First-principles data

With revTPSS, we obtain for wakefieldite-(Nd) (neodymium vanadate) a volume of 14.6 Å3/atom. Measurements on it find a volume of 14.39 Å³/atom (diffraction).